According to GGA-PBEsol, Ca2Li8AsP3 [#6] (remark: doubtful) has a mean electron mass of 0.41 m_e.

According to r²SCAN, a neutral yttrium antisite on the aluminum site (YAl) in Y3PtAl3Si2 [#189] (27-atom supercell, referenced to the pure elements) has a defect formation energy of 1.45 eV.

According to r²SCAN, the ordered Sn0.5Si0.5O2 (010) surface [#65] (6.4 Å thick) has an ionization energy of 7.84 eV.

According to HSE, the VW8 (100) surface [#139] (4.7 Å thick) has a density of states within about 0.2 eV of the Fermi level of 0.599 states/eV per atom.

In the lab, bulk Lu2O3 (Ia-3) shows a band gap of 5.5 eV (optical edge). According to HSE, the Lu2O3 (0001) surface [#167] (4.9 Å thick) has a calculated band gap of 3.08 eV.

According to r²SCAN, the (11-20) surface of Sr2AsCl [R-3m] (8.9 Å film) has an ionization energy of 3.61 eV.

At the HSE level, an arsenic-on-zinc substitution (AsZn) in orthorhombic Cu2ZnSiSe4 (substitution level 1/4) shows a substitution energy of 3.07 eV.

According to PET-MAD-S 1.6 (machine-learned potential), a neutral antimony self-interstitial (Sb_i) in InB4PSb4 [#82] (30-atom supercell, referenced to the pure elements) has a defect formation energy of 5.31 eV.

According to SG4, Cu4Sn3Bi [#25] has an energy of formation of -0.05 eV/atom.

According to vdW-DF3-opt2, CaCuSn [#189] has a density of states within about 0.2 eV of the Fermi level of 0.444 states/eV per atom.

At the GGA-PBEsol level, the Ag2PdO2 (010) surface [#71] (4.5 Å thick) shows a work function of 5.15 eV.

At the PET-OMat-S (machine-learned potential) level, the Pd2NiGe4 (10-11) surface [#166] (9.9 Å thick) shows a surface energy of 0.65 J/m2.

At the PBEsol+DMFT level, Mn8P2Sb5As [#8] shows a largest lasting moment of a d shell in the paramagnet of 2.358 μB and a largest instantaneous moment of a d shell of 2.825 μB.

According to r2SCAN+D3(BJ), a zirconium-on-hafnium substitution (ZrHf) (site 2 of 4) in Hf4S3Se4Te [#156] (6.25% Zr doping) has a lattice constant a of 3.729 Å, a lattice constant c of 24.67 Å, a mean distance from the doped site to its 6 nearest neighbours of 2.632 Å and a change in volume per atom of 0.033 %.

At the r2SCAN+SOC level, Hf2Cu2SnSiAsP [#24] (remark: doubtful: it includes the strain energy of another functional's geometry) shows an energy of formation of -0.50 eV/atom.

According to r2SCAN+rVV10, a neutral oxygen vacancy (VO) (next to 1 Co and 2 Mn) in a sheet of Mn2CoO6 (27-atom host supercell) (remark: not the ground state) has a net spin moment of the cell of 21 μB and a largest spin moment on one atom of 2.672 μB.

At the r2SCAN+SOC level, a neutral Mg vacancy (next to 1 In, 7 Mg and 5 Zn) in Mg3ZnIn [C2/m] (30-atom cell) shows a density of states within about 0.4 eV of the Fermi level of 0.349 states/eV per atom.

At the GGA-PBEsol level, a neutral lithium self-interstitial (Li_i) in Li2TlMnBr6 [#2] (30-atom host supercell) shows a net spin moment of the cell of 13 μB and a largest spin moment on one atom of 4.098 μB.

At the r²SCAN level, a bismuth-on-tellurium substitution (BiTe) in CaYCuSTe2 [#63] (substitution level 1/12) (remark: doubtful) shows a net spin moment of the cell of 0.222 μB and a largest spin moment on one atom of 0.050 μB.

At the vdW-DF2 level, the (010) surface of LaRuSi2 [P21/m] (10.2 Å film) shows a density of states within about 0.2 eV of the Fermi level of 0.543 states/eV per atom.

According to GGA-PBEsol, SnTe2 [#164] has a volume of 30.1 Å³/atom.

At the BEEF-vdW level, Sc2Ni3Sn2 [Cm] shows a calculated band gap of 0.00 eV.

According to SevenNet-0 (machine-learned potential), the Ag2GeTe3 (100) surface [#44] (8.9 Å thick) has a surface energy of 0.15 J/m2.

At the DFT-LDA level, a chromium-on-molybdenum substitution (CrMo) (next to 6 Se) in NbMo3Se4Te4 [#156] (substitution level 1/9) (remark: doubtful: it includes the strain energy of another functional's geometry) shows a substitution energy of 1.25 eV.